Task: estimate the MACE-MPA-0 (machine-learned potential) result for Pr2O3 [P-3m1] (-1.2% biaxial strain in the (11-20) plane).
Answer: volume per atom 15.9 Å³ per atom
Measurements on unstrained Pr2O3 (P321) find a volume of 15.40 Å³/atom (diffraction).

Task: estimate the PET-OMat-S (machine-learned potential) result for TiMnIrRu [P42/mmc].
Answer: volume per atom 14.3 Å³ per atom

Task: estimate the PET-MAD-S 1.6 (machine-learned potential) result for Pd5Cu3 [I4mm].
Answer: volume per atom 13.7 Å³ per atom

Task: estimate the SevenNet-0 (machine-learned potential) result for Ba1 Ni1 O2 [P3_121].
Answer: volume per atom 17.3 Å³ per atom
Measurements on Ba1 Ni1 O2 (Cmcm) find a volume of 15.66 Å³/atom (diffraction).